DFT results

With PET-MAD-S 1.6 (machine-learned potential), we obtain for HfTiSi4C6 (Cm) a ΔE_f of -0.2 eV per atom.

Calculations on TiS2 (P42/mnm) (at 6 GPa) with LDA yield a D(E) averaged from about 0.2 eV below to about 0.2 eV above E_F of 0.171 states/eV per atom.

With r2SCAN, we obtain for PbNa2Sb2 (Ibam) a D(E) averaged from about 0.2 eV below to about 0.2 eV above E_F of 0.248 states/eV per atom.

With PBEsol, we obtain for ZnMgC4N4S4 (I-4) a ΔE_f of -0.1 eV per atom.

With SG4, we obtain for BiInRb2 (Cmcm) a ΔE_f of -0.1 eV per atom.

Calculations on KRbCsP (F-43m) with LDA (VWN) yield an electron band mass of 0.14 m₀.

Calculations on SnHgBa (P-6m2) with OFR2 yield a D(E) averaged from about 0.2 eV below to about 0.2 eV above E_F of 0.389 states/eV per atom and an average v_F of 2.971 10⁵ m/s.

With HSE06, we obtain for GaAl4 (I4/m) a D(E) averaged from about 0.2 eV below to about 0.2 eV above E_F of 0.326 states/eV per atom.

With PBEsol, we obtain for Pb5SnSe6 (P-31m) (remark: without LO-TO splitting) a highest-frequency Γ mode without LO–TO splitting of 146 cm⁻¹.

With PBEsol, we obtain for Al2GaAs3 (I-4m2) (-1.2% (110) biaxial strain) a lowest optical-branch frequency at the BZ center (negative for an imaginary mode) of 76.52 cm⁻¹, a mean κ_lat (T = 300 K) of 37.48 W/m·K, a lattice thermal conductivity κ_⊥ (normal to c) at room temperature of 40.82 W/m·K and a direction-averaged lattice contribution to the thermal conductivity at room temperature with every element isotopically pure of 37.82 W/m·K.

Calculations on SrBa2S3 (Immm) with PBEsol yield a calculated smallest valence-to-conduction band gap at the same k-point of 2.199 eV.

With SCAN+rVV10, we obtain for Zn4CdS4Se (I-4m2) a V/N of 21 A^3/atom.

Calculations on ScInS2 (P63/mmc) (-4.5% biaxial strain in the (0001) plane, other dimensions held) with N12 yield a lowest optical-branch frequency at the BZ center (negative for an imaginary mode) of 31.39 cm⁻¹.

With optB88-vdW, we obtain for AlTiCo2 (P4/mmm) a net magnetic moment μ of 0.2 μB per atom. Experiment gives AlTiCo2 (Fm-3m) a saturation moment per atom of 0.1875 μB (5 K, SQUID magnetometry).

Calculations on TaHf2MoCo2 (Fmm2) with HSE06 yield a ΔE_f of 0.1 eV per atom.

With HSE12s, we obtain for TiAs (P-6m2) (-3% biaxial strain in the (0001) plane) (remark: without LO-TO splitting) a highest-frequency Γ mode without LO–TO splitting of 267 cm⁻¹.

Calculations on Ag2InBS4 (I-4) (+1% biaxial strain in the (001) plane) with r2SCAN+D3(BJ) yield a lowest optical-branch frequency at the BZ center (negative for an imaginary mode) of 23.54 cm⁻¹, an average electronic part of the relative permittivity of 6.813 and a n_∞ (orientational average) of 2.610.

With PBEsol, we obtain for BaAu2SnS2Se2 (C2) (on the lattice of BaAg2SnS2Se2) an avg. NN distance r_NN of 2.504 Å and a mean distance d_avg of the 5 nearest atoms from the Au site of 2.719 Å.

Calculations on NiCoFe2 (F222) with MEAM (force field) yield a maximum phonon frequency at Γ (simulation cell) of 298.7 cm⁻¹.

Calculations on monoclinic MnLiO2 (C2/m) with HSE06 (remark: not the ground state) yield a max. atomic spin moment m_s of 3.463 Bohr magnetons. Experimentally, MnLiO2 (Pmmn) has an ordered moment of 3.69 μB (for Mn, 11 K, neutron powder diffraction).

With PBEsol, we obtain for PtCuZn4 (C2/m) a room-temperature resistivity of 9 μΩ cm.

Calculations on AlCu (Pm-3m) (+1.6% (001) biaxial strain) with LDA (remark: without LO-TO splitting) yield a highest-frequency Γ mode without LO–TO splitting of 264 cm⁻¹.

With HSE06, we obtain for AuLaO2 (R-3m) a calculated smallest valence-to-conduction band gap at the same k-point of 3.897 eV.

Calculations on LuInN2 (I41/amd) with PBEsol (remark: doubtful) yield an average electronic part of the relative permittivity of 9.528 and a n_∞ (orientational average) of 3.087.

Calculations on Pt4Si (I4/m) with HSE06 yield a V/N of 15 A^3/atom.

With PBEsol+DMFT, we obtain for HgNi4Sb (C2/m) a largest persistent d-electron local moment in the paramagnet of 0.125 Bohr magnetons, a largest instantaneous d-shell moment m_inst of 0.954 Bohr magnetons and a quasiparticle mass enhancement of 1.556.

Calculations on CdSe (P4_2/mnm) with DD-r2SCANH yield a calculated E_gap of 2.1 eV. Experimentally, CdSe (P63mc) has a band gap of 1.74 eV (300 K).

With PET-OMAD-S (machine-learned potential), we obtain for AlB2-type HfB2 (P6/mmm) a ΔE_f of -1.0 eV per atom. Experiment gives it a formation enthalpy of -80 kcal/mol (298 K).

Calculations on PbMgSr2Te4 (P2/m) with PET-OMAD-S (machine-learned potential) (remark: without LO-TO splitting) yield a highest-frequency Γ mode without LO–TO splitting of 177 cm⁻¹.

Calculations on Ta2ZnO6 (Imm2) with LDA yield a V/N of 12 A^3/atom. As measured, Ta2ZnO6 (Pbcn) has a volume of 11.32 Å³/atom (diffraction).

Calculations on Ga4InAs2Sb3 (Imm2) (+2% (001) biaxial strain, out-of-plane dimension fixed) with r2SCAN (remark: without LO-TO splitting) yield a highest-frequency Γ mode without LO–TO splitting of 236 cm⁻¹.

Calculations on CdZn3Mg2Se4Te2 (P1) with r2SCAN yield a ΔE_f of -0.9 eV per atom.